- NbSi₈Ta₂Ti (space group Pmm2): MACE-MPA-0 (machine-learned potential) (remark: without LO-TO splitting) top optical phonon 412 cm-1
- Ca₂O₅V₂ (space group Pbam), uniaxial strain ε = -2.4% along [100]: PBE (remark: not the ground state) longest distance from O to its first shell of neighbours 1.961 Å, mean transverse strain 0.816 %
- Al₄MgO₈Pb (space group F-43m): MACE-MPA-0 (machine-learned potential) energy of formation -2.66 eV/atom
- YSc2Ga2N5 (space group R3m), on the lattice of YSc2In2N5: r2SCAN hole mass (harmonic mean over directions) 0.642 m_e
- cooperite (PtS): GFN1-xTB (tight binding) (remark: doubtful: it relaxed to a cell whose proportions differ from the given one's by over 8%) lowest optical phonon at the zone centre (negative if imaginary) 75.97 cm⁻¹
- Cs₂K₃NaO₂Te (space group P-4m2): MACE-MPA-0 (machine-learned potential) volume 36.1 Å³/atom
- Mg₃O₄Zn (space group C2/m), -3.6% biaxial strain parallel to (001), zero out-of-plane strain: rigid-ion Morse (force field) energy relative to the unstrained cell 36.08 meV/atom, mean in-plane stress, positive in tension -18.90 GPa
- Li₂O₄Se (space group Cmcm): PBEsol volume 10.9 Å³/atom; vs experimental value: Li2O4Se (R-3): volume = 12.41 Å³/atom (diffraction)
- HfZrO4 (space group Pmmn): LDA (VWN) calculated band gap 4.12 eV
- LuScTi2O7 (space group C2/c): PBE hole mass (harmonic mean over directions) 1.391 m_e
- MoN₂Ti (space group P6₃/mmc): r2SCAN energy of formation -1.08 eV/atom
- Cu₆MgZn (space group P4/mmm), (110) in-plane biaxial strain of -0.8%: PBEsol volume 12.2 Å³/atom
- InGa5As6 (space group P3m1), -2% uniaxial strain along [0001]: PBE+D3(BJ) (remark: doubtful: the gap is so narrow that the bands may be crossed or inverted) calculated band gap 0.12 eV
- Li₂NbO₆Ta (space group R-3), uniaxial strain ε = -1.5% along [11-20]: PBEsol volume 10.5 Å³/atom
- wolframite NiO₄W, uniaxially strained by +2.4% along [100], zero transverse strain: BLYP net moment 0.33 μB/atom
- GaN₆Sc₄Y (space group Cm): r2SCAN calculated smallest direct gap 0.915 eV
- Al₄C₄Hf (space group P-3m1): rev-vdW-DF2 (remark: doubtful: it includes the strain energy of another functional's geometry) energy of formation -0.38 eV/atom
- Al₂PSb (space group R3m), +1% biaxial strain parallel to (0001), zero out-of-plane strain: PBE lowest optical phonon at the zone centre (negative if imaginary) 76.36 cm⁻¹
- Re₂Te₈TiW (space group Pm): PBE+D3(BJ) lattice constant a 6.322 Å, lattice constant b 3.443 Å, lattice constant c 13.35 Å, density 9.320 g/cm³, mean distance to the nearest neighbour 2.713 Å, β of the conventional cell 94.66 °
- GeSiTaZr (space group Pmn2₁): PBE density 8.785 g/cm³, mean distance to the nearest neighbour 2.656 Å, lattice constant a 3.714 Å, lattice constant b 7.780 Å, lattice constant c 4.879 Å, mean distance from the Zr site to its 11 nearest neighbours 2.952 Å
- S₃Se₅W₄ (space group Cm), (100) in-plane biaxial strain of +0.75%: GFN1-xTB (tight binding) calculated band gap 1.47 eV
- BaEu3O4 (space group Pm-3m): MACE-MPA-0 (machine-learned potential) bulk modulus 77 GPa
- Ag₂O₄TlV (space group Pmn2₁): PBE+U net moment 0.00 μB/atom
- AgCuNiSn (space group Pmm2): r2SCAN (remark: doubtful: it relaxed to a cell whose proportions differ from the given one's by over 8%) volume 15.1 Å³/atom
- Mo₂TaTi (space group P4/mmm): PET-OMat-S (machine-learned potential) (remark: without LO-TO splitting) top optical phonon 268 cm-1
- YGa3Al2N6 (space group P3m1): PBE mean electron mass 0.21 m_e
- Co₂Ni₃PdRu₂ (space group Pmm2): LDA (VWN) density of states within about 0.2 eV of the Fermi level 1.693 states/eV per atom, spin polarisation near the Fermi level -10.35 %, largest spin moment on one atom 1.204 μB
- AgAl₂Co (space group P4/mmm), -3% biaxial strain parallel to (001), zero out-of-plane strain: r2SCAN net moment 0.13 μB/atom
- Ca2Hg3Ge (space group R-3m), +2% uniaxial strain along [11-20]: PBE mean transverse strain -0.719 %
- OSn, freestanding sheet: PBEsol ionization energy 5.41 eV
- Cl₆CrK₃Na (space group R-3m), pressurized to 2 GPa: HSE06 largest spin moment on one atom 3.749 μB
- InScTe₃, freestanding sheet: PBE mean distance to the nearest neighbour 2.830 Å, height between the outermost atoms 7.267 Å, lattice constant a 4.339 Å, mean distance from the Te site to its first shell of neighbours 2.907 Å